Calculated properties

formula, space group, case, theory, result, experiment
Sn2GeSeTe2, P3m1, -, PBE, a-axis lattice constant 4.327 angstrom; c lattice constant 11.03 angstrom, -
VMoN2, P-6m2, "substitutional antimony impurity at the molybdenum site, site fraction 1/8", PBEsol, a-axis lattice constant 2.797 angstrom; c lattice constant 11.05 angstrom; mean dopant-site bond length (CN = 6) 2.339 angstrom; change in cell volume per atom 2.648 %, -
WTi4C5, R-3m, "Ag substituting for Ti (site 2 of 2), 25% Ag", PBEsol, a-axis lattice constant 3.094 angstrom; mean dopant-site bond length (CN = 6) 2.268 angstrom; change in cell volume per atom 3.305 %, -
TiSiC2, Cm, -, r²SCAN, a-axis lattice constant 5.530 angstrom; lattice constant b 3.193 angstrom; c lattice constant 21.27 angstrom, -
ordered Sn0.125Si0.375Ge0.5, P-43m, "substitutional boron impurity at the silicon site, site fraction 1/12", PBEsol, a-axis lattice constant 5.638 angstrom; mean dopant-site bond length (CN = 4) 2.138 angstrom; change in cell volume per atom -2.643 %, -
NbSi3C4, P3m1, -, PBEsol, a-axis lattice constant 3.127 angstrom; c lattice constant 10.61 angstrom; crystal density 4.163 g/cc; mean distance to the closest neighbouring atom 1.916 angstrom; minimum nearest-neighbour distance 1.890 angstrom, -
Cd6S5Te, P3m1, -, PBEsol, a-axis lattice constant 4.197 angstrom; c lattice constant 20.66 angstrom, -
HfSnSe3Te, P3m1, "substitutional chlorine impurity at the selenium site (site 1 of 3), 8.33% Cl substitution", PBE+D3(BJ), a-axis lattice constant 3.827 angstrom; c lattice constant 12.44 angstrom; mean dopant-site bond length (CN = 3) 2.808 angstrom; change in cell volume per atom 0.673 %, -
ZnS, P3m1, "substitutional bismuth impurity at the sulfur site, site fraction 1/18", PBE, a-axis lattice constant 3.872 angstrom; c lattice constant 6.402 angstrom; mean dopant-site bond length (CN = 4) 2.638 angstrom; change in cell volume per atom 2.850 %, -
Ti2CN, P4/mmm, -, PBEsol, a-axis lattice constant 3.002 angstrom; c lattice constant 4.247 angstrom; crystal density 5.282 g/cc; mean distance to the closest neighbouring atom 2.123 angstrom; minimum nearest-neighbour distance 2.123 angstrom, -
In2Ga2PAs3, R3m, "Ge substituting for As (next to 1 Ga and 3 In), 16.7% Ge", r²SCAN, a-axis lattice constant 4.104 angstrom; c lattice constant 41.03 angstrom; mean dopant-site bond length (CN = 4) 2.608 angstrom; change in cell volume per atom 0.000 %, -
CsRbSCl6, F-43m, -, PBEsol, a-axis lattice constant 10.01 angstrom, -
PtPd3Te4Se4, P3m1, -, PBE, a-axis lattice constant 3.953 angstrom; c lattice constant 20.26 angstrom, -
KCu2VSe4, Ama2, -, PBE, a-axis lattice constant 7.744 angstrom; lattice constant b 18.91 angstrom; c lattice constant 5.623 angstrom, "a = 7.58, b = 18.484, c = 5.565 Å (293 K, diffraction, on the paper's own axes)"
In2AsP, P-4m2, "C substituting for P (site 1 of 2), 1 in 6", PBEsol, a-axis lattice constant 4.175 angstrom; c lattice constant 17.76 angstrom; mean dopant-site bond length (CN = 4) 2.219 angstrom; change in cell volume per atom -3.639 %, -
RhCo2, P3m1, -, PBEsol, a-axis lattice constant 2.574 angstrom; c lattice constant 24.37 angstrom, -
Ca2CuAl7, Cmm2, "substitutional tin impurity at the aluminum site (site 5 of 5), site fraction 1/21", PBEsol, a-axis lattice constant 5.901 angstrom; lattice constant b 5.908 angstrom; c lattice constant 11.35 angstrom; mean dopant-site bond length (CN = 5) 2.729 angstrom; change in cell volume per atom 1.496 %, -
Rb, P1, -, PBE, a-axis lattice constant 8.310 angstrom; lattice constant b 8.310 angstrom; c lattice constant 11.83 angstrom, -
hexagonal Li3P, -, "substitutional selenium impurity at the phosphorus site, site fraction 1/6", PBE, a-axis lattice constant 4.238 angstrom; c lattice constant 7.607 angstrom; mean dopant-site bond length (CN = 11) 2.719 angstrom; change in cell volume per atom 1.342 %, -
Ga4PbSi, R3m, "substitutional arsenic impurity at the lead site, site fraction 1/4", PBEsol, a-axis lattice constant 3.975 angstrom; c lattice constant 26.65 angstrom; mean dopant-site bond length (CN = 7) 2.716 angstrom; change in cell volume per atom -2.401 %, -
GeSi5C5Sn, Cm, -, PBEsol, a-axis lattice constant 5.672 angstrom; lattice constant b 9.971 angstrom; c lattice constant 5.722 angstrom, -
ordered Sc0.5In0.5N, Pmmn, "substitutional magnesium impurity at the scandium site, 12.5% Mg substitution", LDA, a-axis lattice constant 3.215 angstrom; lattice constant b 4.536 angstrom; c lattice constant 6.339 angstrom; mean dopant-site bond length (CN = 6) 2.257 angstrom; change in cell volume per atom -0.374 %, -
LiFeN, P63mc, -, PBEsol, a-axis lattice constant 2.934 angstrom; c lattice constant 8.417 angstrom; crystal density 4.064 g/cc; mean distance to the closest neighbouring atom 1.916 angstrom; minimum nearest-neighbour distance 1.759 angstrom, -
LaFe4P12, Im-3, "S substituting for P, 1 in 24", PBE, a-axis lattice constant 7.828 angstrom; mean dopant-site bond length (CN = 4) 2.329 angstrom; change in cell volume per atom 0.044 %, -